First-principles data

vdW-DF2 predicts that L12-ordered Pt₃Co has a bulk modulus K of 155 GPa. revTPSS predicts that rhombohedral Ca₂N (calcium nitride) (R3̄m) has a bulk modulus K of 35 GPa. Experimentally, it has a bulk modulus of 45 GPa (synchrotron powder XRD in a diamond-anvil cell at room temperature). r2SCAN predicts that CoP3 (Im-3) has a bulk modulus K of 158 GPa. Experimentally, it has a bulk modulus of 152 GPa (skutterudite). revPBE gives helvite (Mn₄Be₃Si₃O₁₂S) a bulk modulus K of 105 GPa. In experiments on it, the bulk modulus is 111 GPa (helvite, single crystal, single-crystal compression). AM05, Reuss's bound, as under hydrostatic pressure gives ferroelectric NaNO₂ a bulk modulus K of 20 GPa. In experiments on NaNO2 (Imm2), the bulk modulus is 21.9 GPa (single crystal, diamond-anvil single-crystal XRD). PBEsol, Reuss's bound at 300 K, on the crystal relaxed again in that gives orthorhombic BaV₂O₆·H₂O (P2₁2₁2₁) a bulk modulus K of 28 GPa. optB86b-vdW predicts that fcc Pb has a bulk modulus K of 45 GPa. Experiment gives Pb (Fm-3m) a bulk modulus of 43 GPa (300 K). B3LYP predicts that α-Sr₃P₂O₈ has a bulk modulus K of 84 GPa. In experiments on Sr3P2O8 (R-3m), the bulk modulus is 89.5 GPa (powder, room-temperature synchrotron XRD in multianvil press to 20 GPa). optB86b-vdW gives half-Heusler SnNiHf a bulk modulus K of 136 GPa. PBE+D3 gives orthorhombic CuSe₃Br (Pmna) a bulk modulus K of 24 GPa. HSE06 gives BeAlSiO4(OH) (P21/c) a bulk modulus K of 157 GPa. When BeAlSiO4(OH) (P21/c) is measured, the bulk modulus is 159 GPa (euclase, single crystal, isothermal, pressure derivative assumed 4, static compression). rev-vdW-DF2, Reuss's bound, as under hydrostatic pressure predicts that calcite-type ZnCO₃ has a bulk modulus K of 119 GPa. In the lab, it shows a bulk modulus of 124 GPa. r2SCAN predicts that cubic perovskite MnTlCl₃ (Pm3̄m) has a bulk modulus K of 39 GPa. MS2 gives monazite LaPO₄ a bulk modulus K of 113 GPa. Experiment gives LaPO4 (P21/c) a bulk modulus of 117 GPa (polycrystal). r2SCAN predicts that galena (PbS) (Fm-3m) has a bulk modulus K of 58 GPa. In the lab, it shows a bulk modulus of 62.8 GPa (rocksalt (B1)). PBE+D3 gives wolframite-type WMgO₄ a bulk modulus K of 141 GPa. When it is measured, the bulk modulus is 160 GPa (wolframite, powder, high-pressure x-ray diffraction). SCAN predicts that langbeinite-type Tl₂Cd₂S₃O₁₂ has a bulk modulus K of 42 GPa. RPBE, Reuss's bound, as under hydrostatic pressure gives orthorhombic SnSe (Pnma) a bulk modulus K of 6 GPa. Experimentally, it has a bulk modulus of 39.8 GPa (GeS-type orthorhombic (Phase I), powder, 300 K, EOS fit to synchrotron XRD P-V data). B3LYP, Reuss's bound, as under hydrostatic pressure predicts that calcite CaCO₃ has a bulk modulus K of 74 GPa. When it is measured, the bulk modulus is 73.3 GPa (calcite, 298 K). rVV10 gives α-BiB₃O₆ a bulk modulus K of 49 GPa. As measured, it has a bulk modulus of 38 GPa (high-pressure powder XRD). rev-vdW-DF2 predicts that rock-salt LiF has a bulk modulus K of 70 GPa. When it is measured, the bulk modulus is 67.1 GPa (rocksalt, 293 K). vdW-DF2 predicts that Be2SiO4 (R-3) has a bulk modulus K of 172 GPa. Measurements on it find a bulk modulus of 212.8 GPa (isotropic average of measured elastic constants). HSE06+D3 predicts that rhombohedral GdFe₃B₄O₁₂ (R32) has a bulk modulus K of 187 GPa. LAK predicts that YB6 (Pm-3m) has a bulk modulus K of 179 GPa. In experiments on it, the bulk modulus is 165.9 GPa (cubic CaB6-type, 300 K, synchrotron X-ray diffraction in diamond anvil cell). r²SCAN+U predicts that perovskite YTiO3 (Pnma) has a bulk modulus K of 188 GPa. Experiment gives it a bulk modulus of 163 GPa (GdFeO3-type perovskite, isothermal, from high-pressure compression). vdW-DF-cx predicts that half-Heusler HfCoSb (F-43m) has a bulk modulus K of 155 GPa. BLYP, under hydrostatic pressure gives wolframite-type WMnO₄ a bulk modulus K of 105 GPa. Measurements on it find a bulk modulus of 131 GPa (single crystal, high-pressure single-crystal diffraction of Macavei and Schulz). rev-vdW-DF2 gives chalcopyrite InCuTe₂ a bulk modulus K of 45 GPa. As measured, InCuTe2 (I-42d) has a bulk modulus of 45 GPa (at room temperature). RPBE gives Ni3Sn4 (C2/m) a bulk modulus K of 90 GPa. vdW-DF-cx predicts that monoclinic Ga₂O₃ has a bulk modulus K of 166 GPa. Measurements on it find a bulk modulus of 202 GPa (β). rev-vdW-DF2 gives cubic CdF₂ a bulk modulus K of 102 GPa. In the lab, it shows a bulk modulus of 105.4 GPa (fluorite, 295 K, adiabatic, ultrasonic pulse). vdW-DF2 gives defect stannite In₂HgTe₄ a bulk modulus K of 21 GPa. Experimentally, it has a bulk modulus of 29.9 GPa (defect stannite, single crystal, 77 K or room temperature, ultrasonic pulse superposition).